Simulation summary

Calculations on tetragonal hafnium diselenide (HfSe2) (I-42d) with DFT (PBE) yield a bulk modulus K of 7 GPa.
With PET-OMat-S (machine-learned potential), we obtain for trigonal Cu2AgAl (P-3m1) a bulk modulus K of 109 GPa.
With DFT (LDA), we obtain for fcc cobalt a bulk modulus K of 259 GPa. When it is measured, the bulk modulus is 187 GPa (fcc).
Calculations on Ga3Al2As4Sb (R3m) with DFT (PBE) yield a bulk modulus K of 59 GPa.
With DFT (PBE), we obtain for cubic CdBa3F8 (Pm-3m) a bulk modulus K of 62 GPa.
Calculations on LiTi2N3 (Cmcm) with PET-OMAD-S (machine-learned potential) yield a bulk modulus K of 132 GPa.
Calculations on zinc-blende iron(II) oxide (on the lattice of ZnO) with DFT (LDA) yield a bulk modulus K of 166 GPa. As measured, unstrained FeO (wustite, Fm-3m) has a bulk modulus of 153 GPa (isothermal).
With PBE+D3(BJ), we obtain for rhombohedral SbBiSe2Te (R3m) a bulk modulus K of 40 GPa. Measurements on SbBiSe2Te (alloy, R-3m) find a bulk modulus of 46.5 GPa (high-pressure X-ray diffraction).
Calculations on tetragonal WAs (I4_1md) with PET-OMAD-S (machine-learned potential) yield a bulk modulus K of 212 GPa.
With DFT (PBE), we obtain for face-centered cubic palladium (remark: doubtful) a bulk modulus K of 170 GPa. Experimentally, it has a bulk modulus of 180.8 GPa (fcc).
Calculations on face-centered cubic platinum with DFT (r2SCAN) yield a bulk modulus K of 272 GPa. When it is measured, the bulk modulus is 278 GPa (compressibility).
With PET-MAD-S 1.6 (machine-learned potential), we obtain for cubic Ag2Mg (Fd-3m) a bulk modulus K of 72 GPa.
Calculations on tetragonal AgSe3 (P4/mmm) with PET-OMAD-S (machine-learned potential) yield a bulk modulus K of 45 GPa.
Calculations on trigonal Zn4SeTe3 (P3m1) with PET-OMAD-S (machine-learned potential) yield a bulk modulus K of 51 GPa.
Calculations on CuAu-ordered GaInP2 (P-4m2) with GFN1-xTB (tight binding) yield a bulk modulus K of 72 GPa.
Calculations on bct tin (I4/mmm) with PBE+D3(BJ) yield a bulk modulus K of 50 GPa. In experiments on it, the bulk modulus is 56.65 GPa (body-centered tetragonal, high-pressure phase, extrapolated to zero pressure, diamond anvil XRD).
With DFT (r2SCAN), we obtain for tetragonal Al4ThC4 (I4/m) a bulk modulus K of 172 GPa.
Calculations on h-magnesium oxide (P6_3/mmc) with rigid-ion Morse (force field) yield a bulk modulus K of 134 GPa. As measured, MgO (periclase, Fm-3m) has a bulk modulus of 162.2 GPa (adiabatic, ultrasonic).
Calculations on cubic rubidium telluride (Rb2Te) (Fm-3m) (on the lattice of K2Te) with DFT (LDA) yield a bulk modulus K of 26 GPa.
With DFT (PBEsol), we obtain for MgCdSe2 (I-42d) a bulk modulus K of 50 GPa.
Calculations on tetragonal AlGaN2 (P4/mmm) with PET-OMat-S (machine-learned potential) yield a bulk modulus K of 212 GPa.
With SevenNet-0 (machine-learned potential), we obtain for Mg3In2GeO8 (Cm) a bulk modulus K of 133 GPa.
Calculations on tetragonal Zr4HfO10 (I4/m) with SevenNet-l3i5 (machine-learned potential) yield a bulk modulus K of 235 GPa.
With PET-OMat-S (machine-learned potential), we obtain for orthorhombic Ni2CoFeB4 (Pmm2) a bulk modulus K of 269 GPa.
Calculations on orthorhombic WTaCN (Pmm2) with SevenNet-l3i5 (machine-learned potential) yield a bulk modulus K of 308 GPa.
With MEAM (force field), we obtain for NiFe2Co (I4/mmm) (remark: doubtful: it relaxed to a cell whose proportions differ from the given one's by over 8%) a bulk modulus K of 199 GPa.
Calculations on hexagonal Ir3Pd3GeSi2 (P-6) with MACE-MPA-0 (machine-learned potential) yield a bulk modulus K of 216 GPa.
Calculations on TaNb2WRu2 (P4mm) with DFT (PBEsol) yield a bulk modulus K of 259 GPa.
Calculations on tetragonal MgLiSb (P4/nmm) with DFT (r2SCAN) yield a bulk modulus K of 43 GPa.
Calculations on IrSbTe (Pca21) with PET-OMat-S+D3(BJ) (machine-learned potential) yield a bulk modulus K of 139 GPa.
With PET-OMat-S (machine-learned potential), we obtain for tetragonal AlFe6PN2 (I-42m) a bulk modulus K of 163 GPa.
With PET-OMat-S (machine-learned potential), we obtain for hexagonal AlTi3HfN3 (P-6m2) a bulk modulus K of 185 GPa.